First-principles data

Crystal	Space group	System	experiment	Functional	Remark	Result
sulphur dioxide (SO2)	P42/mbc	-	-	r2SCAN+D3(BJ)	-	median optical excitation energy 9.175 eV
strontium nitride (Sr3N2)	R-3c	-	-	r2SCAN meta-GGA	-	C33 89.83 GPa; C44 25.84 GPa; isotropic Poisson ratio (VRH) 0.298; v_L (polycrystal) 4.711 km s⁻¹; isotropic aggregate V_S 2.526 km s⁻¹; Debye temperature from elastic constants 296.9 K
Mg2TiSiN4	Pmn21	-	-	HSE06 hybrid DFT	-	longest Mg bond length in the first coordination shell 2.122 Å
KIn2GaI4	P2/m	-	-	r2SCAN meta-GGA	doubtful	m_e* 0.31 m_0
2H-molybdenum ditelluride	P63/mmc	(11-20) in-plane biaxial strain of +1.5%	-	SCAN	doubtful	m_e* 0.54 m_0
ordered AgTaSe2.5S0.5	Cm	-	-	PET-OMAD-S (machine-learned potential)	-	volume per atom 20.1 Å³ per atom
LaInTeSe	R3m	-	-	HSE06 hybrid DFT	-	calculated band-gap energy 0.86 eV
Sr2AgBi	P4/mmm	initial symmetry P4/mmm, configuration 1	-	N12	-	C44 21.22 GPa
RePt2SSe5	P3m1	-	-	rVV10+SOC	-	density of states N(E) averaged over approximately E_F ± 0.2 eV 0.422 states/eV per atom; largest local magnetic moment (spin contribution) 0.859 μ_B; largest absolute orbital contribution to an atom's magnetic moment 0.223 μ_B
tantalum(IV) sulfide (TaS2)	R-3m	-	-	HSE03	-	calculated band-gap energy 0.00 eV
Cu2HgSnSSe3	Cm	-0.5% uniaxial strain along [001]	-	r2SCANh	-	calculated band-gap energy 0.35 eV
Ba3Sn2O7	Cmmm	(100) in-plane biaxial strain of -1.6%	-	HSE06 hybrid DFT	-	unit-cell parameter a 4.163 Å; unit-cell edge length b 22.48 Å; lattice parameter c 4.008 Å; theoretical density 6.741 g/cm^3; average nearest-neighbor distance ⟨d_NN⟩ 2.236 Å; min. Ba–1NN distance 2.794 Å
MgFeRh4Al2	P4/mmm	-	-	DFT (PBEsol)	-	volume per atom 13.4 Å³ per atom
ordered Mg0.5Zn0.5O	Cm	(001) in-plane biaxial strain of +1.6%	-	DFT (PBEsol)	-	volume per atom 12.0 Å³ per atom
Ir3Si	I4/mcm	(001) in-plane biaxial strain of +1.5%	-	r2SCAN+rVV10	-	density of states N(E) averaged over approximately E_F ± 0.2 eV 0.594 states/eV per atom
C7H6N2	P21	at 1.5 GPa	-	r2SCAN meta-GGA	-	calculated band-gap energy 3.50 eV
MnCd2	P4/mmm	constrained to the MnAl2 lattice	-	r2SCAN meta-GGA	-	density of states N(E) averaged over approximately E_F ± 0.2 eV 0.565 states/eV per atom; spin polarization around the Fermi energy -40.19 %; largest local magnetic moment (spin contribution) 3.246 μ_B
Ni2Mo3O8	P63mc	-	ordered moment 1.1 μB (hexagonal, polar honeycomb M2Mo3O8 type, single crystal, for Ni, 2 K, single-crystal neutron diffraction)	DFT (PBEsol)	doubtful: a label or description may not fit the structure that was computed	density of states N(E) averaged over approximately E_F ± 0.4 eV 0.412 states/eV per atom; spin polarization around the Fermi energy -36.19 %; largest local magnetic moment (spin contribution) 1.457 μ_B
NbZrSTe3	P3m1	-	-	r2SCAN+rVV10	-	density of states N(E) averaged over approximately E_F ± 0.2 eV 0.694 states/eV per atom
Zr6CrAs2	P-62m	at 15 GPa	-	MS-PBEl	-	density of states N(E) averaged over approximately E_F ± 0.2 eV 0.691 states/eV per atom
copper(I) dicyanamide (CuC2N3)	Pnma	under 8 GPa pressure	-	r2SCAN meta-GGA	-	longest C bond length in the first coordination shell 1.282 Å; ΔV/V_0 -22.69 %
Al2TaNbO8	Cm	-	-	DFT (PBEsol)	-	directionally averaged hole effective mass (harmonic mean) 2.713 m_0
Mg2Sc6O	Fm-3m	-3.6% biaxial strain in the (001) plane	-	AM05	-	density of states N(E) averaged over approximately E_F ± 0.2 eV 1.186 states/eV per atom
Hf2Au4Cd3	P-3m1	-	-	DFT (PBEsol)	without LO-TO splitting	ω_max(Γ) 143 cm^-1